Simulation summary

- rock-salt potassium bromide (Fm-3m): RPBE theoretical least direct gap 4.39 eV; vs expt.: band gap = 7.4 eV (rock salt, mostly low-temperature values)
- A15 Ti3Ir (Pm-3n): PBE0 net magnetic moment 0.04 μB/atom
- cubic lanthanum telluride (La3Te4) (I-43d): r2SCANh Debye temperature 180 K; vs expt.: Debye temperature = 205 K (calorimetric, low-temperature heat capacity)
- rock-salt holmium nitride: LAK formation energy -1.86 eV/atom; vs expt.: formation enthalpy = -356 kJ/mol, or -1.84 eV/atom (rock salt)
- tetragonal cerium ruthenium silicide (CeRu2Si2) (I4/mmm): LDA bulk modulus 170 GPa
- marcasite chromium diantimonide: PBE lattice constant a 6.039 Å, lattice constant b 6.908 Å; vs expt.: a = 6.02 Å (γ oP6, on the paper's own axes)
- Hg3AsS4Br (P63mc), on the r2SCAN structure: QSGW with the vertex theoretical least direct gap 3.11 eV
- cesium silver indium chloride double perovskite (Fm-3m): SCAN volume 28.8 Å³/atom; vs expt.: volume = 28.68 Å³/atom (213 K, diffraction)
- skutterudite cobalt triarsenide: optB86b-vdW formation energy -0.31 eV/atom
- CeWO4Cl (Pc): r2SCAN net magnetic moment 0.14 μB/atom
- α-strontium phosphate: r2SCAN, at 300 K with vibrations volume 13.0 Å³/atom; vs expt.: volume = 12.69 Å³/atom (diffraction)
- monoclinic BiVO2(SeO3)2 (P21/c): r2SCAN+D3 formation energy -1.45 eV/atom
- orthorhombic lanthanum gallate: LAK, under hydrostatic pressure bulk modulus 172 GPa; vs expt.: bulk modulus = 165 GPa (second-order Birch-Murnaghan fit to published V-P data)
- tetragonal lead manganese oxide (Pb2MnO4) (P-421c): vdW-DF-cx theoretical least direct gap 1.39 eV
- monoclinic K3Ta2AsS11 (Cc): BLYP (remark: it relaxed far from the starting structure) theoretical least direct gap 1.90 eV; vs expt.: optical gap = 2.21 eV (powder, electronic absorption spectroscopy)
- tetragonal PdSe (palladium(II) selenide) (P42/mbc): HSEsol theoretical least direct gap 1.01 eV
- sillenite Bi12TiO20: PBE0 volume 16.2 Å³/atom; vs expt.: volume = 16.09 Å³/atom (293 K, diffraction)
- bixbyite In2O3 (Ia-3): SCAN bulk modulus 172 GPa; vs expt.: bulk modulus = 184 GPa (powder, synchrotron XRD in diamond anvil cell at room temperature)
- cadmium silicon phosphide chalcopyrite, geometry optimized with r2SCAN: HISS theoretical band gap 2.27 eV; vs expt.: band gap = 2.2 eV
- Li2MoO3(TeO3) (P21/c): r2SCAN, corrected for spin-orbit coupling theoretical least direct gap 3.42 eV
- tetragonal dimanganese antimonide (P4/nmm): vdW-DF2 formation energy 0.16 eV/atom; vs expt.: formation enthalpy = -7.8 kcal/mol (298 K)
- ThMn12-type titanium beryllide: AM05 elastic constant C33 312 GPa, elastic constant C44 132 GPa, elastic constant C66 118 GPa
- cubic Tl3VS4 (thallium vanadium sulfide) (I-43m): vdW-DF-cx volume 26.0 Å³/atom; vs expt.: volume = 26.41 Å³/atom (diffraction)
- rhombohedral VCl3 (vanadium(III) chloride) (R-3): rev-vdW-DF2 spin moment of V 1.70 μB